Computed values

- ordered MgIn$_{1.25}$Ga$_{0.75}$ in P-43m: DFT (r2SCAN) calculated E$_g$ 0.0 eV
- Cr$_5$C$_2$Se in Cmmm: DFT (r2SCAN) magnetization M 0.0 μB per atom
- CaYPTe in R3m: r²SCAN+rVV10 formation energy -1.8 eV per atom
- Cu$_2$Mg$_2$O$_3$ in P222: DFT (r2SCAN) volume 11 Å^3/atom
- AgScIr2O6 in P-1: DFT (r2SCAN) formation energy -1.5 eV per atom
- Ti$_2$NbMo in Imm2: DFT (r2SCAN) formation energy 0.0 eV per atom
- Y4Co19Ir in P-6m2: DFT (r2SCAN) formation energy -0.1 eV per atom
- CuSe2 in P1: r²SCAN+rVV10 density 5.34 g cm⁻³, decomposition energy (negative if stable) 146 meV/atom, cohesive energy 3.18 eV per atom
- alpha-elemental bismuth: r²SCAN+rVV10 density 9.74 g cm⁻³, decomposition energy (negative if stable) 0 meV/atom, cohesive energy 2.52 eV per atom, DOS at E$_F$ 0.08 per eV per atom [observed: density = 9.8 g/cm³ (A7, 293 K), cohesive energy = 2.16 eV per atom]
- Co$_2$NiCu$_5$ in R-3m: DFT (r2SCAN) calculated E$_g$ 0.0 eV
- YIrB in Pbca: DFT (r2SCAN) volume 17 Å^3/atom
- Zr$_2$Ge$_3$ in Pmma: DFT (r2SCAN) volume 18 Å^3/atom
- Ba4Au2BiSb in P4/mmm, (101) surface: r²SCAN+rVV10 E$_{vac}$ − E$_{VBM}$ 3.1 eV
- NiIrCl5 in P-1: r²SCAN+U+rVV10 max. atomic moment 1.64 Bohr magnetons, saturation magnetic polarisation J$_s$ 0.00 T, E(lowest non-FM order) − E(FM) -1 meV per magnetic atom
- Ti$_3$N$_3$Te in P4/mmm, NSP calculation: DFT (r2SCAN) formation energy -1.6 eV per atom
- Ir$_2$Si$_3$ in P-4c2: DFT (r2SCAN) formation energy -0.4 eV per atom
- ZrMnP$_2$S in Cmmm: r²SCAN+rVV10 max. atomic moment 2.57 Bohr magnetons, saturation magnetic polarisation J$_s$ 0.00 T, Fermi-level spin polarization magnitude 0.00 %, E(lowest non-FM order) − E(FM) -6 meV per magnetic atom
- CuIn$_2$Ge$_2$N$_5$ in Pbcn: DFT (r2SCAN) volume 14 Å^3/atom
- RbPbI$_3$ (rubidium triiodoplumbate) in Pnma: r²SCAN+rVV10 volume 44 Å^3/atom
- Ba$_2$Sb$_2$Te$_5$ in Pnnm: DFT (r2SCAN) magnetization M 0.0 μB per atom
- Ra6Bi2O11 in I-4: DFT (r2SCAN) formation energy -2.2 eV per atom
- ZrTiGe$_2$N$_5$ in R3m: DFT (r2SCAN) calculated E$_g$ 0.0 eV
- Zr$_4$Ru in I4/m: DFT (r2SCAN) density 7.47 g cm⁻³, decomposition energy (negative if stable) 22 meV/atom, cohesive energy 6.08 eV per atom, DOS at E$_F$ 1.11 per eV per atom
- La$_3$MoS$_6$ in P2/m: r²SCAN+rVV10 density 4.95 g cm⁻³, decomposition energy (negative if stable) 195 meV/atom, cohesive energy 5.65 eV per atom
- Ca2PdRhF8 in C2/m: hybrid DFT (HSE06) magnetization M 0.0 μB per atom
- La$_2$AlWN$_5$ in Cc: DFT (r2SCAN) magnetization M 0.0 μB per atom
- BaSnGe in P-3m1: DFT (r2SCAN) bulk elastic modulus 42 GPa
- Ba$_2$Ru$_2$O$_7$ in Fd-3m: DFT (r2SCAN) magnetization M 0.0 μB per atom
- MnZn in P4/mmm, NSP calculation: DFT (r2SCAN) volume 12 Å^3/atom [observed: MnZn (Pm-3m): volume = 14.47 Å³/atom (diffraction)]
- FeSeF$_7$ in R-3m: r²SCAN+U+rVV10 volume 18 Å^3/atom
- La2Ni2O5 in C2/c: r²SCAN+U magnetization M 0.0 μB per atom
- V4SiAs4 in P21/m: r²SCAN+rVV10 max. atomic moment 1.53 Bohr magnetons, saturation magnetic polarisation J$_s$ 0.00 T, Fermi-level spin polarization magnitude 0.00 %, E(lowest non-FM order) − E(FM) -96 meV per magnetic atom